Q: What does r²SCAN give for ilmenite-type CaSnO3?
A: The electronic permittivity by r2SCAN is 3.58.

Task: estimate the phonons alone in PBEsol, at 300 K result for Pt2RhGe in Fmmm.
Answer: mean free path of electrons at 300 K 2.8 nm

Task: estimate the r²SCAN result for ordered Ta0.5Nb0.5C in R-3m.
Answer: ratio of the second-greatest to the greatest of the three principal plasma energies 1, share of sunlight that a flat surface absorbs 34 %, transmittance of daylight through a film 200 nm thick 0.00 %, plasmonic quality −ε1/ε2 at 555 nm 0.37, reflectance at 555 nm 48 % and contrast of the reflectance between polarisations at 555 nm 4 points

Task: estimate the phonons at Γ and the response to a field (r²SCAN+rVV10) result for LaBi3Te6 in P21/m.
Answer: static permittivity, as AMSET was given it 35.5 and polar phonon's effective energy 13 meV

Q: What does r²SCAN give for ReAlSi in I4mm?
A: The density is 9.92 g/cm³ and the cohesive energy is 5.78 eV/atom.

Task: estimate the r²SCAN result for Nb4Cr2Si5 in Ibam.
Answer: volume 14.5 Å³/atom

Task: estimate the HSE06 result for InGa3O6 in R3.
Answer: theoretical band gap 3.94 eV
In the lab, In0.5Ga1.5O3 (alloy, monoclinic beta-Ga2O3 type (dominant), C2/m) shows a band gap of 4.55 eV (film).

Q: What does r²SCAN's bands fitted to HSE06's (with spin-orbit coupling) give for CuCdGaS3 in Cm?
A: The band gap of the bands used, in HSE06 with spin-orbit coupling is 1.41 eV.